Simulation summary

Compound; Symmetry; System; measured; Functional; Remark; Result
Na₂Sc₂B₂TeO₁₀; P2₁/c; -; -; G0W0 from r2SCAN (with r2SCAN's spin-orbit coupling added); -; "calculated minimum direct band gap (G0W0+SOC) 6.28 eV; calculated G₀W₀+SOC gap difference Eg(direct) − Eg(fundamental) 0.00 eV"
YPt₅As; P4/mmm; (001) facet; -; r²SCAN; -; electron work function 5.25 eV
Gd₂MoO₆; C2/c; gap: HSE06, wavelength: 589, thickness: 500; -; an independent-particle absorption spectrum (r2SCAN+U, shifted to HSE06's gap); -; "calculated offset of the absorption edge above Eg 0.45 eV; real part of the complex refractive index at 589 nm 2.22; optical birefringence at 589 nm 0.105"
Cu₂ZnSnTeSe₃; P1; (110) facet; -; r2SCAN+rVV10; may be polar; surface energy σ 0.53 J/m2
L11 NiCu; -; -; Cu0.5Ni0.5 (alloy, Fm-3m): Young's modulus = 200 GPa (film, homogeneous annealed foil, (111) texture, in-plane, microtensile test); r2SCAN+rVV10; -; "modulus of elasticity in shear 85 GPa; elastic modulus 223 GPa"
Al₂TeSe₂; I4₁md; (110) facet; -; r²SCAN; -; ionisation energy 5.62 eV
NaErCl₄; P2/c; -; -; r²SCAN; -; ion-clamped dielectric constant (r²SCAN) 2.72
NaCl-type ZrP; -; -; -; r²SCAN; -; ΔHf -1.51 eV atom⁻¹
LaSnSe₃; P2₁/c; -; -; r2SCAN+rVV10; -; "ρ_calc 5.77 g cm⁻³; energy above the convex hull of competing phases 151 meV atom⁻¹; cohesive energy Ec 4.42 eV atom⁻¹"
perovskite YVO₃; Pnma; -; volume = 11.14 Å³/atom (diffraction); r2SCAN+rVV10; -; atomic volume 11.1 Å3/atom
Cu₁₀Hg₃Zn₂Sn₅S₂₀; C2; Ru_Cu; -; r2SCAN, against HSE06's band edges; -; "donor ionization energy 0.20 eV; depth ΔE of the deepest defect level from the closer of Ec and Ev 0.40 eV"
YZr₄N₄; C2/m; (101) facet; -; r2SCAN+rVV10; -; electron work function 2.86 eV
PdSeO3; P21/m; -; -; r2SCAN+rVV10; -; magnetic moment per atom 0.00 μ_B/atom
Er₆Cu₁₆Al₇; Fm-3m; (100) facet; -; r²SCAN; -; surface energy σ 1.59 J/m2
KCu₂NbS₄; Ama2; -; -; TASK; -; calculated smallest vertical gap minus fundamental gap at the TASK level 0.05 eV
Be₄Te₃Se; P-4m2; (114) facet; -; r2SCAN+rVV10; -; surface energy σ 0.57 J/m2